At the r2SCAN meta-GGA level, trigonal Ge5Sn in No. 156 shows a density ρ of 5.365 g/cm^3, a ⟨d_NN⟩ of 2.487 Å, a cell length a of 4.126 Å, a c of 10.12 Å and an average distance from the Sn site to its 4 nearest neighbors of 2.595 Å.

At the GGA-PBE level, cubic MnAuSi in No. 216 shows a density ρ of 8.617 g/cm^3, a ⟨d_NN⟩ of 2.597 Å, a cell length a of 5.998 Å and an average distance from the Si site to its 4 nearest neighbors of 2.597 Å.

According to GGA-PBEsol, rock-salt ZrN in No. 225 (+1.6% equibiaxial strain in (001)) has a density ρ of 7.219 g/cm^3, a ⟨d_NN⟩ of 2.263 Å, a shortest center-to-vertex distance in the Zr coordination polyhedron of 2.263 Å, a longest Zr bond length in the first coordination shell of 2.312 Å and a relative change in the (001) interplanar spacing of -0.565 %. When unstrained ZrN (NaCl type, Fm-3m) is measured, the density is 7.349 g/cm³ (X-ray density).

According to r2SCAN meta-GGA, monoclinic ZrO2 has a density ρ of 5.768 g/cm^3, a ⟨d_NN⟩ of 2.089 Å, a cell length a of 5.157 Å, a lattice parameter b of 5.228 Å, a c of 5.335 Å and a β (conventional cell) of 99.40 deg. In experiments on it, the density is 5.82 g/cm³ (baddeleyite, mineral) and a = 5.147, b = 5.205, c = 5.319 Å (powder XRD, on the paper's own axes).

At the GGA-PBE level, hexagonal Ti2CO in No. 187 shows a density ρ of 4.906 g/cm^3, a ⟨d_NN⟩ of 2.171 Å, a cell length a of 3.020 Å, a c of 5.302 Å and an average distance from the Ti site to its 6 nearest neighbors of 2.191 Å.

According to DFT-LDA, tetragonal Al6CuCoMo in No. 107 has a density ρ of 4.465 g/cm^3, a ⟨d_NN⟩ of 2.438 Å, a cell length a of 3.920 Å, a c of 18.41 Å and an average distance from the Co site to its 8 nearest neighbors of 2.393 Å.

At the GGA-PBE level, Mg2YPO6 in Cc shows a density ρ of 3.781 g/cm^3, a ⟨d_NN⟩ of 1.822 Å, a cell length a of 10.89 Å, a lattice parameter b of 8.030 Å, a c of 5.707 Å and a β (conventional cell) of 111.4 deg.

According to GGA-PBE, orthorhombic Ta3HfSi4 in No. 25 (under 2.5 GPa pressure) has a density ρ of 10.62 g/cm^3 and a ΔV/V of -1.554 %.

According to GGA-PBEsol, tetragonal MnAu in No. 129 (remark: not the ground state) has a density ρ of 13.60 g/cm^3, a ⟨d_NN⟩ of 2.653 Å, a cell length a of 3.284 Å, a c of 5.705 Å and an average distance from the Mn site to its 12 nearest neighbors of 2.825 Å.

At the r2SCAN meta-GGA level, monoclinic Mg2GeHfO6 in No. 9 shows a density ρ of 5.197 g/cm^3, a ⟨d_NN⟩ of 1.862 Å, a cell length a of 11.09 Å, a lattice parameter b of 9.028 Å, a c of 5.573 Å and a β (conventional cell) of 114.9 deg.

According to GGA-PBEsol, triclinic FeGe2Te2Se in No. 1 (remark: not the ground state) has a density ρ of 6.611 g/cm^3, a ⟨d_NN⟩ of 2.617 Å, a cell length a of 6.869 Å, a lattice parameter b of 6.895 Å, a c of 7.017 Å and an average distance from the Fe site to its 6 nearest neighbors of 2.744 Å.

According to GGA-PBEsol, ZnSnPBi in I212121 has a density ρ of 6.390 g/cm^3, a ⟨d_NN⟩ of 2.513 Å, a cell length a of 5.874 Å, a lattice parameter b of 6.038 Å, a c of 12.43 Å and an average distance from the Bi site to its 4 nearest neighbors of 2.799 Å.